How well do first-principles methods describe C4H6ClN3Zn (P21/c)?

Volume. Calculations give 10.88 Å³/atom with r²SCAN+rVV10. Measurements give 11.45 Å³/atom (293 K, diffraction).